InYF6 (P4/mmm) by DFT (r2SCAN) => volume 19.2 Å³ per atom
LiFeF3 (Cmc21), -1.2% biaxial strain in the (001) plane by DFT-PBEsol => net moment 0.00 μB per atom
La2GeSiO7 (Cm) by SevenNet-l3i5 (machine-learned potential) => volume 15.6 Å³ per atom
tetragonal chromium monoboride by rev-vdW-DF2 => volume 8.2 Å³ per atom [expt.: CrB (Cmcm): volume 8.50 Å³/atom (diffraction)]
Zn2CdS2Te (Imm2) by DFT-PBEsol (remark: doubtful: it includes the strain energy of another functional's geometry) => energy of formation -0.57 eV per atom
Co9NbTa2 (P-3m1), at a pressure of 2.5 GPa by DFT-PBEsol => density of states within about 0.4 eV of the Fermi level 1.067 states/eV per atom
Ti2WHfO8 (Cm), +1.5% strain applied along the [010] axis by DFT (r2SCAN) => volume 12.9 Å³ per atom
ZrTiCa2O6 (P4/mmm) by DFT (r2SCAN) => lattice constant a 5.625 Å, lattice constant c 4.014 Å, density 4.121 g/cm³, mean distance to the nearest neighbour 2.127 Å
hexagonal diamond elemental silicon by GFN1-xTB (tight binding) => shear modulus (Hill average) 44.43 GPa, Young's modulus (Hill average) 113.1 GPa, elastic constant C11 149.8 GPa, elastic constant C12 54.14 GPa, elastic constant C13 41.82 GPa, elastic constant C33 170.7 GPa [expt.: Si (Fd-3m): shear modulus 66.2 GPa; Si (diamond cubic, Fd-3m): Young's modulus 179 GPa (298 K)]
Sn2Ni3Sb2 (Cm), -1.6% (001) biaxial strain by PET-OMat-S (machine-learned potential) => energy relative to the unstrained cell 4.425 meV/atom, mean in-plane stress, positive in tension -2.456 GPa
Fe3Mn (P-6m2) by AM05 (remark: doubtful: it includes the strain energy of another functional's geometry) => energy of formation -0.06 eV per atom
Sn4PtCo (P4/mmm) by MACE-MPA-0 (machine-learned potential) => lowest optical phonon at the zone centre (negative if imaginary) 66.51 cm⁻¹